Calculated properties

YN, (001) film, about 15 Å thick, with La for the outermost Y
functional: DFT-LDA
ionization potential: 2.32 eV

WMoS<sub>2</sub>Te<sub>2</sub> [Cm], atomically thin sheet, 1-layer-thick film
functional: r²SCAN+D3(BJ)
ionization potential: 5.21 eV

Cd<sub>2</sub>SSe [P3m1], (11-20) surface, 4.3-Å-thick slab
functional: revPBE+D3(BJ)
ionization potential: 5.93 eV

zinc-blende indium antimonide [F-43m], (110) surface, 9.1-Å-thick slab
functional: DFT-LDA
ionization potential: 4.73 eV
experimental value: ionisation energy = 4.77 eV (single crystal, (110) face, photoelectric threshold)

Al<sub>2</sub>SeS [P6<sub>3</sub>mc], atomically thin sheet, 3 ML
functional: HSE06 hybrid DFT
remark: doubtful
ionization potential: 6.17 eV

sphalerite-type cadmium telluride, (110) surface, 9.3-Å-thick slab
functional: LAK
ionization potential: 5.53 eV
experimental value: ionisation energy = 5.78 eV ((110) face)

zinc silicon nitride [R3m], (11-20) surface, 7.7-Å-thick slab
functional: DFT (PBE)
ionization potential: 5.53 eV

Sn<sub>4</sub>Se<sub>5</sub>S<sub>3</sub> [Cm], atomically thin sheet, 3 ML
functional: PBE+D3(BJ)
remark: doubtful
ionization potential: 5.96 eV